Simulation summary

compound; space group; system; method; remark; result; expt.
InN; F-43m; (110) facet, thickness t = 3.6 Å; PBE; -; surface energy γ 1.05 J/m²; -
CGe3; P-6m2; (11-20) facet, thickness t = 9.0 Å; PBE; -; theoretical VBM–CBM gap 0.00 eV; -
2H-MoTe2; P63/mmc; sheet, 2-layer stack; rev-vdW-DF2; -; theoretical VBM–CBM gap 0.94 eV; MoTe2 (P63/mmc): optical gap 1.1 eV (nanostructure, 1 layer, absorption spectrum)
AgAu5; C2/m; -; PBE; -; minimum distance between any two atoms 2.919 Å; -
InN6Sc3Y2; Cm; neutral nitrogen self-interstitial, periodic cell with 24 atoms; PBE; -; largest displacement magnitude among host-lattice atoms 0.598 Å; -
Mg2HfSiAs4; I-4; -; PBE; doubtful: it includes the strain energy of another functional's geometry; energy of mixing ΔE_mix (reference states: MgSiAs2 and MgHfAs2, both in space group I-42d) 32.38 meV atom⁻¹; -
ordered Sn1.5Ge0.5C; P3m1; (11-20) facet, thickness t = 5.6 Å; PET-OMAD-S (machine-learned potential); -; surface energy γ 0.81 J/m²; -
ordered Ga0.5Al0.5As; Cm; (010) facet, thickness t = 8.0 Å; PBEsol; -; CBM depth below vacuum 3.88 eV; -
wurtzite SnC; P63mc; neutral Sn vacancy, 36-atom cell, Sn-rich; PBEsol; -; ΔEf 6.51 eV; -
AgIn2Na3; Fd-3m; neutral silver-site vacancy, 24-site supercell, all Δμ = 0 relative to the elemental phases; PBEsol; -; ΔEf 0.80 eV; -
Hg2Al3InSe8; C2; -; PW91; -; "hole effective mass mh* harmonically averaged over directions 0.378 m0; energy of mixing ΔE_mix (reference states: HgIn2Se4 and HgAl2Se4, both in space group I-4) 2.952 meV atom⁻¹"; -
AsI6P; R3; -; LDA (VWN); doubtful: it includes the strain energy of another functional's geometry; energy of mixing ΔE_mix (reference states: PI3 and AsI3, both in space group R-3) -3.699 meV atom⁻¹; -